Task: estimate the PET-OMAD-S (machine-learned potential) result for Sc2PdCu (space group P4/mmm).
Answer: polycrystalline shear modulus in the Voigt-Reuss-Hill approximation 41.34 GPa, Hill-averaged Young's modulus 109.1 GPa, second-order elastic constant C11 138.2 GPa, second-order elastic constant C12 81.56 GPa, second-order elastic constant C13 81.92 GPa and second-order elastic constant C33 140.8 GPa

Q: What does PET-OMat-S (machine-learned potential) give for Mo3PtB4 (space group #47)?
A: The incompressibility is 276 GPa.

Q: What does PBEsol give for Pb3Mg2S4Se (space group #160) (remark: doubtful: the gap is so narrow that the bands may be inverted)?
A: The hole effective mass (harmonic mean over directions) is 0.210 m_e.

Task: estimate the r2SCAN result for Ba2Pd3Bi3 (space group #71).
Answer: calculated electronic band gap 0.00 eV

Task: estimate the r2SCAN result for Nb3Ta7 (space group #12).
Answer: avg. NN distance at the Ta site (8 neighbors) 2.864 Å

Q: What does vdW-DF3-opt2 give for Ti4InGaC2 (space group R-3m) (on the lattice of Hf4InGaC2)?
A: The mean density of states in a window of roughly ±0.2 eV centred on EF is 0.442 states/eV per atom.

Task: estimate the PBEsol result for La2GaO2 (space group I4/mmm).
Answer: mean density of states in a window of roughly ±0.2 eV centred on EF 0.951 states/eV per atom

Q: What does HLE17 give for MgZnPbTiO6 (space group #146) (fixed MgZnPbMnO6 cell)?
A: The effective mass of electrons is 1.19 m_e.

Q: What does CAM-B3LYP give for K3SeO4F (space group I4/mcm)?
A: The calculated electronic band gap is 9.26 eV.

Task: estimate the WC result for FeIr3 (space group Pm-3m) (+1.6% uniaxial strain along [001]).
Answer: magnetization M 0.00 μB per atom

Task: estimate the PBEsol result for RbTaCl6 (space group #12) (remark: doubtful: it relaxed to a cell whose proportions differ from the given one's by over 8%).
Answer: hole effective mass (harmonic mean over directions) 1.692 m_e, polycrystalline shear modulus in the Voigt-Reuss-Hill approximation 4.52 GPa, Hill-averaged Young's modulus 11.92 GPa, ν_VRH 0.319 and polycrystalline longitudinal sound velocity 2.200 km s⁻¹

In experiments on unstrained WO3 (P21/c), the volume is 13.22 Å³/atom (diffraction).
Task: estimate the HSE06 result for WO3 (space group #113) (ε_[001] = -1.6%, uniaxial).
Answer: volume 13.8 Å³ per atom

Q: What does PET-OMat-S (machine-learned potential) give for V3Nb (space group Cmcm)?
A: The enthalpy of formation is 0.05 eV atom⁻¹.

Task: estimate the PET-OMat-S (machine-learned potential) result for Pd2Ga (space group #12).
Answer: incompressibility 139 GPa

Task: estimate the rVV10 result for C10H12N2O8Se2 (space group #2) (fixed C10H12N2O8S2 cell) (remark: doubtful).
Answer: hole effective mass (harmonic mean over directions) 6.516 m_e

Task: estimate the r2SCAN result for Sc4Ni6SiGe (space group P-3m1) (-0.8% uniaxial strain along [11-20]).
Answer: volume 13.8 Å³ per atom

Q: What does HSE06 give for URuIn5 (space group P4/mmm) (remark: not the ground state)?
A: The magnetization M is 0.41 μB per atom.

Task: estimate the MS-B86bl result for Ti3IrPd2Ge2Si (space group #38).
Answer: volume 15.1 Å³ per atom

Q: What does PBEsol give for Ca2AgPt3 (space group #166)?
A: The lowest zone-center optical phonon frequency (negative if imaginary) is 61.57 1/cm.

Task: estimate the optPBE-vdW result for Ir4Rh4Zn4MgAl3 (space group #111) (remark: doubtful).
Answer: mean density of states in a window of roughly ±0.4 eV centred on EF 0.381 states/eV per atom

Task: estimate the r2SCAN result for MgLaNi2Ga2 (space group #164) (+2.4% (0001) biaxial strain) (remark: doubtful).
Answer: strain-induced change in total energy 12.29 meV/atom

Q: What does r2SCAN give for Ga2AlB2As5 (space group #44)?
A: The cell length a is 3.740 Å, the lattice constant b is 19.09 Å, the c is 5.279 Å, the ρ is 4.958 g/cc and the average nearest-neighbor distance is 2.214 Å.

Q: What does PBEsol give for V3FeAl2C2 (space group #156)?
A: The enthalpy of formation is -0.43 eV atom⁻¹.

Q: What does PET-OMAD-S (machine-learned potential) give for ZrAuIn (space group P-43m)?
A: The enthalpy of formation is -0.28 eV atom⁻¹.